First-principles data

- orthorhombic BaO3Ti: DFT-PBEsol (remark: without LO-TO splitting) highest phonon wavenumber at q = 0 (without LO–TO splitting) 518 cm-1 [experimental value: highest zone-centre phonon = 532 cm⁻¹ (Raman scattering)]
- AgBr6Pt (C2/m): optB88-vdW formation enthalpy -0.73 eV atom⁻¹
- C10H14FeN4O12 (P-1), at a pressure of 4 GPa: hybrid DFT (HSE06) calculated Eg 1.57 eV
- Cl6CrMgRb (P312), with the lattice vectors of RbMgCrBr6: DFT (LDA) calculated Eg 1.48 eV
- AlFe3InSi3 (P-1), +2% (001) biaxial strain, out-of-plane dimension fixed: PBEsol0 (remark: doubtful) calculated Eg 1.54 eV
- Co2In (C2/m): DFT-PBEsol volume 13.6 A^3/atom
- TiRuRhAl (F-43m), -1.2% biaxial strain in the (110) plane: DFT (LDA) volume 13.2 A^3/atom
- FeMnNi5Pt (Amm2), under uniaxial strain of +1% in the [100] direction: DFT (r2SCAN) magnetic moment per atom 1.35 μB per atom
- Fe5MnPt4 (P4/mmm): DFT-PBEsol magnetic moment per atom 1.84 μB per atom
- MnO3Sr2 (C2/c), -2% equibiaxial strain in (001): rigid-ion Morse (force field) (remark: not the ground state) volume 15.7 A^3/atom
- Se2Sn4Te3Zn (R3m): evGW0@r²SCAN calculated Eg 0.40 eV
- CaIrRh3Sr (R3m): PET-MAD-S 1.6 (machine-learned potential) lowest zone-center optical phonon frequency (negative if imaginary) 65.16 cm-1
- S4V2Zr (Cm): MACE-MPA-0 (machine-learned potential) formation enthalpy -1.16 eV atom⁻¹
- Cd2Hg2STe3 (P1), under uniaxial strain of -3% in the [001] direction: DFT-PBEsol (remark: doubtful: it relaxed to a cell whose proportions differ from the given one's by over 8%) volume 31.7 A^3/atom
- ordered Cd0.5Hg0.5S (P4/mmm): MACE-MPA-0 (machine-learned potential) C44 25.05 GPa, polycrystalline Poisson's ratio ν (Hill average) 0.340, vL (polycrystal) 3.720 km/s, polycrystalline shear wave velocity 1.831 km/s, θD^el 220.1 K
- Co2NiPt (Pmma): DFT (r2SCAN) magnetic moment per atom 1.22 μB per atom
- VW2 (P21/m): DFT-PBEsol real part of the complex refractive index at 193 nm 1.126
- O2SSeTe2 (Pm), +2% equibiaxial strain in (001): CAM-B3LYP calculated lowest direct band-gap energy E_dir 4.870 eV, median of the energy distribution of optical transitions 7.740 eV
- Mg4Ti4FeRu3Ni4 (P-43m): DFT-PBEsol density of states N(E) averaged over approximately EF ± 0.4 eV 0.493 states/eV per atom
- Ge2S3Sn4Te3 (P3m1): PET-OMat-S (machine-learned potential) volume 27.4 A^3/atom
- YInOSe2 (P4/nmm): optB88-vdW volume 21.8 A^3/atom
- La4SnPbO10 (P2/m), +3% uniaxial strain along [010]: hybrid DFT (HSE06) volume 13.9 A^3/atom
- Ce3Pt4Ge2Si2 (Immm), at 1.5 GPa: DFT-PBEsol density of states N(E) averaged over approximately EF ± 0.4 eV 2.467 states/eV per atom, near-EF spin polarization 11.71 %, maximum spin magnetic moment on a single atom 0.316 Bohr magnetons
- CGe3Nb2Si2 (Cmm2): DFT (r2SCAN) volume 17.5 A^3/atom
- Au3Ni5 (Cmmm): HSE12s (remark: doubtful: the cell isn't fully relaxed) density of states N(E) averaged over approximately EF ± 0.2 eV 0.250 states/eV per atom, near-EF spin polarization -8.13 %, maximum spin magnetic moment on a single atom 1.040 Bohr magnetons
- Ba3In2O5Se (P4/mmm): hybrid DFT (HSE06) calculated lowest direct band-gap energy E_dir 1.569 eV
- OsSe2Br12 (C2/m): DFT (r2SCAN) maximum spin magnetic moment on a single atom 1.338 Bohr magnetons
- In8GaSi (P1): DFT-PBEsol lattice constant a 5.777 Å, length of lattice vector b 5.902 Å, c-axis length 7.833 Å, density ρ 7.029 g cm⁻³, mean nearest-neighbour (NN) spacing 2.888 Å
- NaN3 (R-3m): rSCAN (remark: doubtful: it includes the strain energy of another functional's geometry) formation enthalpy -0.12 eV atom⁻¹ [experimental value: formation enthalpy = 21.25 kJ/mol (thermochemical measurement)]
- Ni6SiTi (P4/mmm): DFT (r2SCAN) density of states N(E) averaged over approximately EF ± 0.2 eV 0.426 states/eV per atom, G_Hill 107.8 GPa, E_Hill 278.9 GPa, C11 322.8 GPa, C12 170.3 GPa, C13 184.1 GPa
- CsRbCu2SbP (P-3m1): hybrid DFT (HSE06) calculated Eg 0.00 eV
- Mn3OsSi4Y2 (P-4m2): HISS (remark: doubtful) volume 17.2 A^3/atom